orthorhombic Rh2NiCu2 in Immm / SevenNet-0 (machine-learned potential) (remark: without LO-TO splitting) / highest zone-center phonon frequency: 228 cm-1
trigonal AuInSn2 in P-3m1 / PBE (remark: without LO-TO splitting) / highest zone-center phonon frequency: 124 cm-1
rhombohedral Pt3NiAl4 in R3 / PBEsol (remark: without LO-TO splitting) / highest zone-center phonon frequency: 372 cm-1
sphalerite ZnTe / PBE+D3(BJ) (remark: without LO-TO splitting) / highest zone-center phonon frequency: 183 cm-1; vs lab value: highest zone-centre phonon = 177 cm⁻¹ (zinc blende, single crystal, 300 K, off-resonance Raman)
CuAu-ordered InGaP2 in P-4m2 / PBEsol (remark: without LO-TO splitting) / highest zone-center phonon frequency: 337 cm-1; vs lab value: InGaP2 (alloy, F-43m): highest zone-centre phonon = 372 cm⁻¹ (infrared transmission)
orthorhombic TiO2 in C2221 / r²SCAN (remark: without LO-TO splitting) / highest zone-center phonon frequency: 1017 cm-1; vs lab value: TiO2 (rutile, P42/mnm): highest zone-centre phonon = 826 cm⁻¹ (Raman-active B2g mode)
α-LiAlO2 in R-3m, +2% biaxial strain in (0001), no Poisson relaxation / rigid-ion Morse (force field) (remark: without LO-TO splitting) / highest zone-center phonon frequency: 816 cm-1
monoclinic TiCu in C2/m / EAM (force field) (remark: doubtful: it relaxed to a cell whose proportions differ from the given one's by over 8%; without LO-TO splitting) / highest zone-center phonon frequency: 303 cm-1
tetragonal PNbS4 in I-4, -1% equibiaxial strain in (001) / PBE (remark: without LO-TO splitting) / highest zone-center phonon frequency: 414 cm-1
orthorhombic Cr3MoN2 in Imm2 / MACE-MPA-0 (machine-learned potential) (remark: without LO-TO splitting) / highest zone-center phonon frequency: 503 cm-1
orthorhombic Mn2Fe3Co7 in Fmmm / PET-OMat-S (machine-learned potential) (remark: without LO-TO splitting) / highest zone-center phonon frequency: 284 cm-1
trigonal InAlSb2 in P3m1, ε_[11-20] = +2%, uniaxial / PBEsol (remark: without LO-TO splitting) / highest zone-center phonon frequency: 303 cm-1
trigonal In2AlSbAs2 in P3m1, -1.6% equibiaxial strain in (0001) / PBEsol (remark: without LO-TO splitting) / highest zone-center phonon frequency: 343 cm-1
monoclinic GaScO3 in C2/m / SevenNet-0+D3(BJ) (machine-learned potential) (remark: without LO-TO splitting) / highest zone-center phonon frequency: 704 cm-1
D019 Ti3Ga in P63/mmc / r²SCAN (remark: without LO-TO splitting) / highest zone-center phonon frequency: 299 cm-1
diamond cubic Si / RPBE (remark: without LO-TO splitting) / highest zone-center phonon frequency: 496 cm-1; vs lab value: highest zone-centre phonon = 520 cm⁻¹ (Raman scattering)
orthorhombic BC2N in P2221, -0.8% equibiaxial strain in (010) / PBEsol (remark: without LO-TO splitting) / highest zone-center phonon frequency: 1257 cm-1
orthorhombic NaThCuS3 in Cmcm / r²SCAN (remark: without LO-TO splitting) / highest zone-center phonon frequency: 315 cm-1
orthorhombic Mg3ZnO4 in Cmmm, -1.2% equibiaxial strain in (001) / PBE (remark: without LO-TO splitting) / highest zone-center phonon frequency: 555 cm-1
rhombohedral InAlO3 in R3c / SevenNet-l3i5 (machine-learned potential) (remark: without LO-TO splitting) / highest zone-center phonon frequency: 669 cm-1
Sc2NbVMg4Sb4 in C222 / PET-OMat-S (machine-learned potential) (remark: without LO-TO splitting) / highest zone-center phonon frequency: 316 cm-1
trigonal Ga3P2As in P3m1 / PET-OMat-S (machine-learned potential) (remark: without LO-TO splitting) / highest zone-center phonon frequency: 355 cm-1
orthorhombic Ta3Te2 in Aem2 / MACE-MPA-0 (machine-learned potential) (remark: without LO-TO splitting) / highest zone-center phonon frequency: 197 cm-1
monoclinic TiRuNi2Si8 in P2/m / PET-OMat-S (machine-learned potential) (remark: without LO-TO splitting) / highest zone-center phonon frequency: 416 cm-1